Task: estimate the PET-OMAD-S (machine-learned potential) result for Ga3AlPAs3 [R3m] (+2.4% biaxial strain in the (11-20) plane) (remark: without LO-TO splitting).
Answer: ω_max(Γ) 353 cm^-1

Task: estimate the vdW-DF2 result for CaGeBr4 [C2/m, no. 12] (on the lattice of CaGeCl4) (remark: without LO-TO splitting).
Answer: ω_max(Γ) 241 cm^-1

Q: What does DFT-r2SCAN give for Al3B2P3As2 [R3m, no. 160] (+1.5% biaxial strain in the (0001) plane, other dimensions held)?
A: The softest optical mode frequency at q = 0 (negative if unstable) is 71.59 cm^-1.

Task: estimate the DFT-PBEsol result for Sr2AgCuO4 [C2/m, no. 12].
Answer: atomic volume 14 Å³ per atom

Task: estimate the DFT-r2SCAN result for Ga3PAs2 [P3m1, no. 156].
Answer: atomic volume 22 Å³ per atom

Task: estimate the DFT-PBEsol result for Tl2ZrF6 [P-3m1, no. 164] (+3% biaxial strain in the (0001) plane) (remark: without LO-TO splitting).
Answer: ω_max(Γ) 559 cm^-1

Task: estimate the HSE06+BSE result for KScSe2 [R-3m, no. 166] (on the lattice of KScS2).
Answer: lowest direct exciton binding energy 0.333 eV

Q: What does DFT-PBEsol give for KSc2NbO6 [R3] (remark: doubtful)?
A: The electron band mass is 3.04 m_0.

Task: estimate the DFT-r2SCAN result for RbKAuSb [P21/m, no. 11] (remark: doubtful).
Answer: hole effective mass (harmonic mean over directions) 1.635 m_0

Task: estimate the SCAN result for Ti [P6/mmm, no. 191] (+1.5% uniaxial strain along [0001], other dimensions held).
Answer: calculated Eg 0.0 eV
In the lab, unstrained Ti (P63/mmc) shows a band gap of 0 eV (a metal, no gap).

Q: What does DFT-r2SCAN give for CaIrMnSi2 [I-4m2, no. 119]?
A: The length of lattice vector a is 3.988 Å, the unit-cell edge length c is 10.38 Å, the crystallographic density Dx is 6.905 g/cc and the average nearest-neighbor distance ⟨dNN⟩ is 2.544 Å.

Q: What does HISS give for gamma′-Ni3Al [Pm-3m, no. 221] (+3.6% biaxial strain in the (110) plane, other dimensions held)?
A: The net magnetization is 0.3 Bohr magnetons per atom.
In the lab, unstrained Ni3Al (L12, Pm-3m) shows a saturation moment per atom of 0.0575 μB.

Task: estimate the DFT-PBEsol result for GaAl3N4 [C2/m, no. 12].
Answer: ΔEf -1.0 eV/atom

Q: What does DFT-PBEsol give for TiAgZn [P-6m2, no. 187]?
A: The softest optical mode frequency at q = 0 (negative if unstable) is 43.30 cm^-1.

Q: What does TPSS give for Zr2WSi6 [C222, no. 21] (on the lattice of Ta2WSi6)?
A: The near-Fermi-level density of states (DOS, window half-width ≈ 0.2 eV) is 0.226 states/eV per atom.

Task: estimate the DFT-PBEsol result for CrAu3 [Pm-3m].
Answer: bulk modulus K 158 GPa

Q: What does DFT-PBEsol give for Na2LiMoF6 [Fm-3m, no. 225] (remark: without LO-TO splitting)?
A: The ω_max(Γ) is 582 cm^-1.

Q: What does DFT-PBEsol give for SiSn [P3m1, no. 156] (+1.2% biaxial strain in the (10-10) plane)?
A: The unit-cell edge length c is 10.66 Å, the crystallographic density Dx is 4.487 g/cc, the average nearest-neighbor distance ⟨dNN⟩ is 2.563 Å, the shortest center-to-vertex distance in the Si coordination polyhedron is 2.502 Å, the maximum first-shell Si–neighbour separation r_max is 2.630 Å and the out-of-plane strain ε⊥ for the (10-10) orientation is -1.035 %.

Q: What does DSH give for 15R-ZnS?
A: The calculated Eg is 4.1 eV.
In experiments on ZnS (zinc blende, F-43m), the band gap is 3.68 eV (direct, bulk).

Q: What does optB88-vdW give for In2Ga3N5 [I-4m2]?
A: The calculated Eg is 0.5 eV.
Experimentally, In2Ga3N5 (alloy, P63mc) has a band gap of 2.05 eV (film, optical transmission).

Q: What does SevenNet-l3i5 (machine-learned potential) give for MgCdCu2O4 [R3m, no. 160]?
A: The Hill shear modulus is 15.62 GPa, the Young's modulus (Voigt–Reuss–Hill average) is 44.77 GPa, the elastic stiffness c11 is 150.1 GPa, the elastic stiffness c12 is 102.2 GPa, the elastic stiffness c13 is 86.39 GPa and the elastic stiffness c33 is 149.8 GPa.

Task: estimate the MS-B86bl result for BaSi2 [P6/mmm, no. 191] (-3% biaxial strain in the (11-20) plane, other dimensions held).
Answer: calculated Eg 0.0 eV
Experiment gives unstrained BaSi2 (Pnma) a band gap of 1.24 eV (diffuse reflectance).

Task: estimate the HSE03 result for PtRh2Cd [Cmmm, no. 65].
Answer: calculated Eg 0.0 eV

Q: What does DFT-PBEsol give for Cd2Hg2ZnSe5 [Cm, no. 8] (+0.75% biaxial strain in the (001) plane) (remark: without LO-TO splitting)?
A: The ω_max(Γ) is 206 cm^-1.

Task: estimate the DFT-PBEsol result for AlB4N5 [R3m, no. 160] (-1% biaxial strain in the (0001) plane) (remark: without LO-TO splitting).
Answer: ω_max(Γ) 1252 cm^-1

Task: estimate the DFT-r2SCAN result for In3GaN3Sb [Pm].
Answer: average of the 4 shortest interatomic distances from the N site 2.190 Å

Task: estimate the EAM (force field) result for TaMo5 [P-3m1, no. 164].
Answer: atomic volume 16 Å³ per atom

Task: estimate the rVV10 result for LiH2I [P21/m, no. 11].
Answer: atomic volume 19 Å³ per atom

Task: estimate the DFT-r2SCAN result for TiSiO4 [Pnc2, no. 30].
Answer: atomic volume 9 Å³ per atom

Q: What does RPA@r2SCAN give for AgAlCl4 [I-4, no. 82]?
A: The ΔEf is -1.4 eV/atom.

Q: What does HSEsol give for Ag4ICl3 [Pm-3m, no. 221]?
A: The calculated Eg is 1.7 eV.

Task: estimate the BEEF-vdW result for GaAl3N3As [P3m1, no. 156].
Answer: near-Fermi-level density of states (DOS, window half-width ≈ 0.2 eV) 0.156 states/eV per atom